Calculated properties

With GFN1-xTB (tight binding), we obtain for GeSi7 [P-4m2] (-3% biaxial strain in the (001) plane) a softest optical mode frequency at q = 0 (negative if unstable) of 84.31 1/cm. With PET-OMat-S (machine-learned potential), we obtain for YNi2B2Ge [I4/mmm] a ΔE_f of -0.15 eV per atom. With DFT (PBE), we obtain for monoclinic ZnWO4 a unit-cell edge length a of 4.738 Å, a unit-cell parameter b of 5.819 Å, a length of lattice vector c of 4.979 Å, a density of 7.579 g/cm3, a mean nearest-neighbour distance of 1.893 Å and a conventional unit-cell parameter β of 90.88 degrees. As measured, it has a = 4.684, b = 5.71, c = 4.922 Å (monoclinic wolframite, powder, diffraction, on the paper's own axes) and a density of 7.87 g/cm³. Calculations on TaMoS2Te2 [P-6m2] (under uniaxial strain of +1.6% in the [0001] direction, other dimensions fixed) with DFT-LDA yield a DOS within ~0.2 eV of E_F of 0.632 states/eV per atom, a strain energy E_s of 0.586 meV/atom and a uniaxial stress (+ tensile, − compressive) of 0.814 GPa. Calculations on Ga3PAs2 [Pmm2] (+3% biaxial strain in the (100) plane) with GFN1-xTB (tight binding) yield a strain energy E_s of 15.37 meV/atom and a mean in-plane stress (negative in compression) of 3.397 GPa. Calculations on Sc6CdB2Sb [P4/mmm] (under uniaxial strain of +3.6% in the [001] direction, other dimensions fixed) with DFT (PBE) yield a theoretical band gap of 0.00 eV. Calculations on a 2D slab of PbHfNP (in-plane ε_xx = ε_yy = -1.5%) with DFT-LDA (remark: doubtful) yield a work function of 5.15 eV. With DFT (PBE), we obtain for a 2D slab of GaS (uniaxially strained in-plane by +1%, normal to a shortest lattice vector) a valence band maximum below the vacuum level of 6.25 eV. With DFT (PBEsol), we obtain for Sn3Se2Te [I4/mmm] (-2% isotropic strain within the (100) plane) a length of lattice vector c of 17.82 Å, a density of 6.503 g/cm3, a mean nearest-neighbour distance of 2.927 Å, a shortest bond length from Se to its first coordination sphere of 2.898 Å, a largest Se–ligand distance in the first coordination shell of 3.036 Å and an out-of-plane strain normal to (100) of 1.767 %. With r2SCAN meta-GGA, we obtain for FePtPdNi [Pmmm] (remark: doubtful: it includes the strain energy of another functional's geometry) a ΔE_f of -0.21 eV per atom. Calculations on In2GaAl2Sb5 [Cm] (ε_biax = -4.5% in the (001) plane, all other strains zero) with vdW-DF2 yield a strain energy E_s of 40.08 meV/atom and a mean in-plane stress (negative in compression) of -4.415 GPa. With r2SCAN meta-GGA, we obtain for As2Sr2CaCu2O8 [I4/mmm] (remark: doubtful: it includes the strain energy of another functional's geometry) a ΔE_f of -1.66 eV per atom. With DFT (PBEsol), we obtain for ordered Hf0.5Zr0.5 [P-6m2] (-3% isotropic strain within the (0001) plane) a theoretical band gap of 0.00 eV. With DFT (PBEsol), we obtain for Zr2Ni [I4/mcm] (at a pressure of 3 GPa) a DOS within ~0.2 eV of E_F of 0.997 states/eV per atom and a T_m of 1360 K. In the lab, Zr2Ni (CuAl2 type (C16), I4/mcm) at ambient pressure shows a melting point of 1440 K. Calculations on a 2D slab of IrRuCl6 (uniaxial Δa/a_0 = +2% at fixed transverse dimensions, with a the shortest lattice vector) with HSE06 hybrid DFT yield a net spin moment of 0.12 μB per atom. Calculations on Ge3SiO8 [Cmmm] (+1.5% biaxial strain in the (001) plane) with PET-OMAD-S (machine-learned potential) yield a volume of 9.2 Å^3/atom.